Ti$_{8}$PbGe$_{3}$ (Imm2) | HISS (remark: doubtful: it includes the strain energy of another functional's geometry) | mixing energy relative to Ti$_{2}$Ge and Ti$_{2}$Pb in the P63/mmc structure 27.39 meV/atom
PtNi$_{3}$O$_{6}$ (R3), +2% biaxial strain in the (0001) plane | DFT-HSE06 | calculated E$_{gap}$ 1.8 eV
GaAl$_{2}$As$_{3}$ (C222) | PET-OMAD-S (machine-learned potential) | wavenumber of the lowest-lying optical phonon at the Brillouin zone centre (negative if imaginary) 73.61 1/cm | isotropic average of the lattice thermal conductivity tensor at room temperature 29.18 W m-1 K-1 | average κ$_{L}$ at room temperature (isotopically pure) 29.42 W m-1 K-1
Ba$_{2}$CN$_{2}$Br$_{2}$ (C2/m), -1% biaxial strain in the (001) plane | DFT-HSE06 | calculated E$_{gap}$ 5.0 eV
Mg2Cd2ZnS5 (I-4m2) | DFT-PBEsol | static ε$_{r}$ 8
SrTiO3 (Imma) | DFT-HSE06 | V/N 12 Å^3/atom [experiment: SrTiO3 (Pm-3m): volume 11.91 Å³/atom (diffraction)]
TiTa$_{2}$C$_{2}$ (Immm) | DFT-HSE06 | density of states N(E) averaged over approximately E$_{F}$ ± 0.2 eV 0.325 states/eV per atom | shear modulus (VRH average) 131.6 GPa | E$_{Hill}$ 333.7 GPa | Voigt-Reuss-Hill Poisson ratio ν$_{VRH}$ 0.268 | longitudinal wave speed c$_{L}$ in a polycrystal 6.025 km s⁻¹ | S-wave velocity of the polycrystalline material 3.394 km s⁻¹
Ta$_{2}$WMo (F$\bar{4}$3m) | TPSS | density of states N(E) averaged over approximately E$_{F}$ ± 0.2 eV 0.712 states/eV per atom | Fermi-surface average of v$_{F}$ 6.708 10⁵ m/s
4H-SnS$_{2}$, +1.5% biaxial strain in the (0001) plane | DFT (LDA) | V/N 22 Å^3/atom
InGa$_{4}$As$_{4}$P (Imm2) | PET-MAD-S 1.6 (machine-learned potential) | shear modulus (VRH average) 38.55 GPa | E$_{Hill}$ 96.19 GPa | Voigt-Reuss-Hill Poisson ratio ν$_{VRH}$ 0.247 | H$_{V}$ (empirical estimate) 5.822 GPa | longitudinal wave speed c$_{L}$ in a polycrystal 4.722 km s⁻¹ | S-wave velocity of the polycrystalline material 2.735 km s⁻¹
CaLa2ZrO6 (R-3) | MACE-MPA-0 (machine-learned potential) | V/N 15 Å^3/atom
AsOF (Pna2$_{1}$), +1% uniaxial strain along [001] | r2SCAN+D3(BJ) (remark: without LO-TO splitting) | highest phonon wavenumber at q = 0 (without LO–TO splitting) 805 1/cm
V$_{2}$MoAl (Ama2) | DFT-r2SCAN (remark: doubtful) | electron-phonon coupling strength λ 1.200 | mean free path of electrons at room temperature 1.031 nm
CdCuOS (P4/nmm), +1.5% biaxial strain in the (100) plane | DFT-PBEsol | V/N 16 Å^3/atom
ReRh$_{2}$ (Cmcm) | SevenNet-0 (machine-learned potential) | wavenumber of the lowest-lying optical phonon at the Brillouin zone centre (negative if imaginary) 34.20 1/cm
hexagonal Sb2Te (P-3m1), +1% biaxial strain in the (0001) plane | rVV10 | V/N 34 Å^3/atom